Simulation summary

- PrCsF₄ in Pnma: r2SCAN+rVV10 modulus of rigidity (G) 28 GPa, modulus of elasticity in tension 73 GPa
- HfSrGeO₅ in C2/c: r²SCAN modulus of rigidity (G) 49 GPa, modulus of elasticity in tension 129 GPa
- Mo₂S₃ in P2₁/m: r²SCAN modulus of rigidity (G) 65 GPa, modulus of elasticity in tension 163 GPa
- ThB2C2 in P4/mbm: r²SCAN modulus of rigidity (G) 146 GPa, modulus of elasticity in tension 353 GPa
- Mo₂La₂O₉ in Cmc2₁: r2SCAN+U modulus of rigidity (G) 35 GPa, modulus of elasticity in tension 87 GPa
- Co₂SiN₃ in Cmc2₁: r²SCAN modulus of rigidity (G) 66 GPa, modulus of elasticity in tension 178 GPa
- Bi₂RaTe₄ in R3̄m: r2SCAN+rVV10 modulus of rigidity (G) 17 GPa, modulus of elasticity in tension 44 GPa
- pyrochlore Sc₂Si₂O₇: r²SCAN modulus of rigidity (G) 165 GPa, modulus of elasticity in tension 410 GPa; vs lab value: Sc2Si2O7 (beta (type C), C2/m): Young's modulus = 229 GPa (ceramic, 300 K, nanoindentation)
- Ba8Ta16O31 in I4/mmm: r²SCAN modulus of rigidity (G) 107 GPa, modulus of elasticity in tension 270 GPa
- KLa7Pt2Rh2Te6 in P-3m1: r2SCAN+D4 modulus of rigidity (G) 19 GPa, modulus of elasticity in tension 52 GPa
- SnMgCa₃Te₅ in P3m1: r2SCAN+rVV10 modulus of rigidity (G) 25 GPa, modulus of elasticity in tension 64 GPa
- V₇SiO₂₀ in P1̄: r2SCAN+U modulus of rigidity (G) 20 GPa
- WTi₂Zr₂C₅ in C2/m: r²SCAN modulus of rigidity (G) 196 GPa, modulus of elasticity in tension 474 GPa
- FeNiTe in R3m: r²SCAN modulus of rigidity (G) 41 GPa, modulus of elasticity in tension 108 GPa
- Zn4P6N12S in I-43m: r²SCAN modulus of rigidity (G) 87 GPa, modulus of elasticity in tension 223 GPa
- La₂PbSb₂Te₂Se in P4/nmm: PBEsol modulus of rigidity (G) 28 GPa, modulus of elasticity in tension 73 GPa